Computed values

* Ge3N8Zr3 in No. 146: revTPSS calculated widest band gap in the vicinity of the Fermi level 1.194 eV, calculated highest occupied to lowest unoccupied eigenvalue gap 1.194 eV
* HfSe4Sn in No. 10: PBE+D3(BJ) avg. interlayer spacing 6.018 angstrom
* O8Sn3W in No. 47, point defect Ga_Sn (site 1 of 3), 11.1% Ga: DFT-PBEsol (remark: doubtful: the cells may differ in a second way, such as a distortion that only some of them made, so their differences needn't come from the stated change) length of lattice vector a 3.125 angstrom
* Mo2W5 in No. 12, (110) facet, 12.9 Å film: MS2 density of states within about 0.2 eV of the Fermi energy 0.669 states/eV per atom
* alpha-quartz SiO2 in P3221, (0001) surface, 5.4 Å film: DFT-r2SCAN surface energy 2.56 J/m2 [experiment: SiO2 (quartz, P3121): mean surface energy 0.78 J/m² (powder)]
* HfZrCN in P3m1: rev-vdW-DF2 density of states within about 0.4 eV of the Fermi energy 0.306 states/eV per atom
* Pd3Au2Ag in Amm2: PET-OMat-S (machine-learned potential) atomic volume 16.6 A^3/atom
* Al2O3 in R3m, (11-20) surface, 9.1 Å film: DFT-PBE ionization energy 6.69 eV
* S3Th in No. 11: r2SCAN+D3(BJ) (remark: doubtful) hole conductivity effective mass (directional harmonic mean) 1.306 mₑ
* GeO8SiSn2 in No. 6: DFT-PBE length of lattice vector a 4.555 angstrom, unit-cell parameter b 3.035 angstrom, unit cell dimension c 9.251 angstrom, β (conventional cell) 90.48 °
* 9R-zinc monosulfide, (11-20) facet, 5.8 Å film: RPBE+U ionization energy 6.32 eV [experiment: ZnS (phase not stated): ionisation energy 7.5 eV]
* C54-titanium disilicide, (100) facet, 5.9 Å film: DFT (LDA) calculated band gap 0.00 eV [experiment: bulk TiSi2 (Fddd): band gap 0 eV (a metal, no gap)]
* orthorhombic NiGe in Pnma, (010) surface, 5.2 Å film: DFT-PBE density of states within about 0.4 eV of the Fermi energy 0.572 states/eV per atom
* Si3Sn in No. 143: GFN1-xTB (tight binding) atomic volume 24.0 A^3/atom
* Ti3SnS8 in P-3m1: PET-OMAD-S (machine-learned potential) (remark: doubtful: it includes the strain energy of another functional's geometry) E_f -1.08 eV/atom
* AsBGaN in No. 31: DFT-r2SCAN E_f -0.34 eV/atom
* Al2IrPt in No. 123, neutral point defect Al_Pt, 32-atom cell: DFT (LDA) density of states within about 0.4 eV of the Fermi energy 0.283 states/eV per atom
* Ge2Si4W3 in No. 12, (110) facet, 7.6 Å film: DFT-PBEsol (remark: doubtful: it includes the strain energy of another functional's geometry) surface energy 2.43 J/m2
* AgAl4Co2Ni in No. 47, point defect Au_Co (site 1 of 2), 12.5% Au: DFT-PBEsol length of lattice vector a 2.949 angstrom, unit-cell parameter b 5.815 angstrom, unit cell dimension c 5.987 angstrom, average bond length at the dopant site (8 nearest neighbors) 2.550 angstrom, ΔV_atom/V_atom 2.483 %
* Cd4CsP3 in No. 166, (11-20) facet, 10.9 Å film: PW91 (remark: doubtful: it includes the strain energy of another functional's geometry) surface energy 0.35 J/m2
* disilicon dinitride oxide (Si2N2O), slab model of the (010) surface, about 8 Å thick, with P for the outermost N: HSE06@PBE calculated smallest valence-to-conduction band gap at the same k-point 2.416 eV
* Ge3SiZr2 in No. 8: PW91 density of states within about 0.4 eV of the Fermi energy 0.278 states/eV per atom, energy relative to the composition-weighted average of ZrGe2 and ZrSi2 in their Cmcm forms 13.84 meV per atom
* CeSn3, (111) film, about 8 Å thick, with La for the outermost Ce: DFT-r2SCAN density of states within about 0.2 eV of the Fermi energy 0.732 states/eV per atom, electron spin polarization in an energy window around E_F 49.33 %, largest local magnetic moment (spin contribution) 0.952 Bohr magnetons
* MoNbSe8W2 in No. 25, neutral point defect Mo_i, 24-atom cell: PBE+D3(BJ) density of states within about 0.4 eV of the Fermi energy 0.252 states/eV per atom